Calculated properties

cubic Na₂S | optB86b-vdW | isotropic shear modulus: 18.5 GPa | isotropic Young's modulus: 45.9 GPa | isotropic Poisson's ratio: 0.241 | elastic constant C11: 55.0 GPa | elastic constant C12: 16.7 GPa | elastic constant C13: 16.7 GPa; vs experiment: C11 81.4 GPa (antifluorite), C12 33.4 GPa (antifluorite)
Sr(NO₃)₂ (space group Pa3̄) | r2SCAN0 | isotropic shear modulus: 13.6 GPa | isotropic Young's modulus: 36.5 GPa | isotropic Poisson's ratio: 0.336 | elastic constant C11: 48.1 GPa | elastic constant C12: 31.5 GPa | elastic constant C13: 31.5 GPa; vs experiment: shear modulus 13.8 GPa (298 K, Hill average of single-crystal elastic constants), Young's modulus 36 GPa (298 K, Hill average of single-crystal elastic constants), Poisson's ratio 0.347 (293 K, Hill average of single-crystal elastic constants), C11 42.55 GPa (293 K, ultrasonic), C12 29.21 GPa (293 K, ultrasonic)
CaF₂ (space group Fm3̄m) | rev-vdW-DF2 | isotropic shear modulus: 41.2 GPa | isotropic Young's modulus: 106 GPa | isotropic Poisson's ratio: 0.289 | elastic constant C11: 163 GPa | elastic constant C12: 44.0 GPa | elastic constant C13: 44.0 GPa; vs experiment: shear modulus 42 GPa (polycrystal), Young's modulus 108 GPa (polycrystal), Poisson's ratio 0.28 (single crystal, typical value), C11 164.2 GPa (single crystal, 298 K), C12 43.98 GPa (single crystal, 298 K)
NaLiHSiB3O8 (space group P21/c) | optB88-vdW | isotropic shear modulus: 36.8 GPa | isotropic Young's modulus: 91.5 GPa | isotropic Poisson's ratio: 0.243 | elastic constant C11: 126 GPa | elastic constant C12: 31.2 GPa | elastic constant C13: 15.2 GPa
Nb₂CAs MAX phase (space group P6₃/mmc) | revPBE | isotropic shear modulus: 118 GPa | isotropic Young's modulus: 295 GPa | isotropic Poisson's ratio: 0.253 | elastic constant C11: 321 GPa | elastic constant C12: 107 GPa | elastic constant C13: 153 GPa
chalcopyrite CdSnAs₂ | B3LYP | isotropic shear modulus: 24.2 GPa | isotropic Young's modulus: 62.2 GPa | isotropic Poisson's ratio: 0.284 | elastic constant C11: 71.6 GPa | elastic constant C12: 36.4 GPa | elastic constant C13: 36.4 GPa; vs experiment: Young's modulus 75 GPa
KTaO3 (space group Pm-3m) | PBE | isotropic shear modulus: 123 GPa | isotropic Young's modulus: 302 GPa | isotropic Poisson's ratio: 0.232 | elastic constant C11: 415 GPa | elastic constant C12: 75.1 GPa | elastic constant C13: 75.1 GPa; vs experiment: shear modulus 124 GPa, Young's modulus 316 GPa, Poisson's ratio 0.27, C11 393.6 GPa, C12 103 GPa (cubic, single crystal, 298 K)
Ti₂GaN MAX phase | rev-vdW-DF2 | isotropic shear modulus: 112 GPa | isotropic Young's modulus: 274 GPa | isotropic Poisson's ratio: 0.221 | elastic constant C11: 306 GPa | elastic constant C12: 81.6 GPa | elastic constant C13: 103 GPa
MgIn₂S₄ (space group Imma) | SCAN | isotropic shear modulus: 30.6 GPa | isotropic Young's modulus: 81.1 GPa | isotropic Poisson's ratio: 0.324
α-CuInSe₂ | r²SCAN | isotropic shear modulus: 23.6 GPa | isotropic Young's modulus: 62.7 GPa | elastic constant C11: 80.9 GPa | elastic constant C12: 53.2 GPa | elastic constant C33: 80.0 GPa | elastic constant C44: 33.5 GPa; vs experiment: shear modulus 21.81 GPa (polycrystal, 295 K, from pulse-echo speeds of sound), Young's modulus 68.8 GPa (chalcopyrite, ultrasound)
hedenbergite (CaFeSi₂O₆) | PBEsol | isotropic shear modulus: 59.9 GPa | isotropic Young's modulus: 154 GPa | isotropic Poisson's ratio: 0.283 | elastic constant C11: 216 GPa | elastic constant C12: 73.6 GPa | elastic constant C13: 67.4 GPa; vs experiment: shear modulus 61.8 GPa (Brillouin scattering)
chrysoberyl (BeAl₂O₄) | AM05 | isotropic shear modulus: 152 GPa | isotropic Young's modulus: 371 GPa | isotropic Poisson's ratio: 0.221 | elastic constant C11: 415 GPa | elastic constant C12: 119 GPa | elastic constant C13: 105 GPa; vs experiment: shear modulus 160 GPa (single crystal, aggregate average of measured single-crystal elastic constants), Young's modulus 446 GPa, Poisson's ratio 0.3
1T-VSe2 (space group P-3m1) | revTPSS | isotropic shear modulus: 22.8 GPa | isotropic Young's modulus: 53.9 GPa | isotropic Poisson's ratio: 0.180 | elastic constant C11: 118 GPa | elastic constant C12: 14.5 GPa | elastic constant C13: 11.5 GPa
chalcopyrite-type ZnGeP₂ | LDA | isotropic shear modulus: 54.5 GPa | isotropic Young's modulus: 136 GPa | isotropic Poisson's ratio: 0.246 | elastic constant C11: 139 GPa | elastic constant C12: 63.6 GPa | elastic constant C13: 64.3 GPa
Co3O4 (space group Fd-3m) | r2SCAN+U | isotropic shear modulus: 88.8 GPa | isotropic Young's modulus: 235 GPa | isotropic Poisson's ratio: 0.322 | elastic constant C11: 302 GPa | elastic constant C12: 179 GPa | elastic constant C13: 179 GPa; vs experiment: shear modulus 83.7 GPa (polycrystal, 295 K, resonant ultrasound spectroscopy), Young's modulus 219 GPa (polycrystal, 295 K, resonant ultrasound spectroscopy), Poisson's ratio 0.308 (polycrystal, 295 K, resonant ultrasound spectroscopy)
rock-salt YbTe | vdW-DF-cx | isotropic shear modulus: 31.1 GPa | isotropic Young's modulus: 76.1 GPa | isotropic Poisson's ratio: 0.223 | elastic constant C11: 124 GPa | elastic constant C12: 6.6 GPa | elastic constant C13: 6.6 GPa